Calculations on InSb (space group Pmmn) with PET-OMat-S (machine-learned potential) yield a mean atomic volume of 29 Å3/atom. When InSb (F-43m) is measured, the volume is 34.12 Å³/atom (diffraction).
Calculations on MoO3 (space group Cmcm) (at a pressure of 1 GPa) with DFT (LDA) yield a mean atomic volume of 12 Å3/atom. Measurements on MoO3 (Pnma) at ambient pressure find a volume of 12.69 Å³/atom (diffraction).
With DFT-PBEsol, we obtain for a sheet of SbGaSe2Te (+1% biaxial strain in its plane) an average nearest-neighbor distance of 2.757 Å, a vertical height h between the lowest and highest atoms of 6.498 Å, a distance from antimony to the closest atom in its first coordination shell of 2.917 Å and a distance from antimony to the furthest atom in its first coordination sphere of 2.926 Å.
Calculations on a sheet of InSe with PBE+D4 yield an electron affinity (EA) of 4.5 eV.
Calculations on NaCl-type GaN with DFT (LDA) yield a theoretical minimum direct band gap of 3.072 eV. Experimentally, GaN (wurtzite, P63mc) has a band gap of 3.5 eV (300 K).
With DFT-r2SCAN, we obtain for SnSiO4 (space group C2/m) a CBM effective mass of 0.57 m_0.
Calculations on MoWNi (space group P3m1) (cell parameters taken from MoCoNi) with DFT (LDA) yield a density of states within about 0.2 eV of the Fermi energy of 0.837 states/eV per atom and an average Fermi velocity of 4.217 10⁵ m/s.
Calculations on CuIn (space group P-3m1) with TPSS yield a density of states within about 0.2 eV of the Fermi energy of 0.354 states/eV per atom.
Calculations on Mn3Pt (space group P63/mmc) (uniaxial strain ε = +4.5% along [1-100]) with revPBE (remark: doubtful: it includes the strain energy of another functional's geometry) yield an E_strain of -2.756 meV/atom.
With DFT (LDA), we obtain for 2H-WSe2 (space group P63/mmc) (at 1.5 GPa) a theoretical minimum direct band gap of 1.581 eV. In experiments on WSe2 (P63/mmc) at ambient pressure, the smallest direct gap is 1.62 eV (300 K, piezoreflectance).
With DFT-PBE, we obtain for LaErPAs (space group R3m) an E_form of -1.5 eV/atom.
With HSE06@PBE, we obtain for Ga2SeS (space group P3m1) (biaxially strained by -1.5% in the (0001) plane) a theoretical band gap Eg of 2.1 eV.